Computed values

With PET-OMAD-S (machine-learned potential), we obtain for TaSn (P6_3/mmc) an atomic volume of 26.0 Å^3/atom.
Calculations on a sheet of Ti2SSe3 with DFT-PBEsol (remark: doubtful) yield a density of electronic states g(E) within roughly 0.2 eV on either side of the Fermi level of 0.208 states/eV per atom.
With DFT-PBE, we obtain for KScPb2O6 (Amm2) an E_f of -1.43 eV atom⁻¹.
Calculations on BaHgF4 (R-3m) with PET-MAD-S 1.6 (machine-learned potential) yield an atomic volume of 17.0 Å^3/atom.
Calculations on a 2D form of ZnSnBr6 (+1% biaxial strain in its plane) with DFT-PBEsol yield an ionization potential of 7.13 eV.
With DFT-PBE, we obtain for Ta2NS (Amm2) a density of electronic states g(E) within roughly 0.4 eV on either side of the Fermi level of 0.427 states/eV per atom.
With DFT-r2SCAN, we obtain for cesium hexabromoselenate (Fm-3m) an atomic volume of 35.7 Å^3/atom.
With PW91, we obtain for L12 Pd3Au (+2% biaxial strain in the (110) plane, other dimensions held) (remark: doubtful) a Fermi velocity averaged over the Fermi surface of 2.397 10⁵ m/s.
Calculations on In5P4As (Imm2) with DFT-PBE yield a computed E_gap of 0.19 eV.
Calculations on CuPt-ordered InGaP2 (R3m) (at 1 GPa) with MACE-MPA-0 (machine-learned potential) yield a lowest optical phonon frequency at Γ (imaginary shown as negative) of 67.01 cm^-1.
With PBE+D3(BJ), we obtain for Zn2SSe (P-4m2) (-1% uniaxial strain along [100]) an atomic volume of 20.9 Å^3/atom.
Calculations on ReO3-type tungsten(VI) oxide with DFT-PBEsol yield a length of lattice vector a of 3.808 Å, a density ρ of 6.971 g/cm^3 and a ⟨d_NN⟩ of 1.904 Å. As measured, it has a = 3.772 Å (powder). As measured, WO3 (monoclinic, P21/c) has a density of 7.2 g/cm³.